KF3 [I4/mcm] by HSE06 => volume 16.5 Å³ per atom
In2Ge [P21/m] by r2SCAN => volume 25.7 Å³ per atom
Mo3PN4 [P-31m] by r2SCAN+rVV10 => volume 11.2 Å³ per atom
Mn3Cr2Ge3O12 [Ia-3d] by r2SCAN+U => volume 10.9 Å³ per atom [measured: volume 10.80 Å³/atom (293 K, diffraction)]
Fe4Ti3Ge [Im-3m] by PBEsol => volume 12.0 Å³ per atom
VSbF8 [Imm2] by r2SCAN+rVV10 => volume 11.2 Å³ per atom
Au5BO4 [P-42m] by r2SCAN => volume 14.8 Å³ per atom
Ca7Cu17O24 [Pmm2] by r2SCAN+U => volume 11.7 Å³ per atom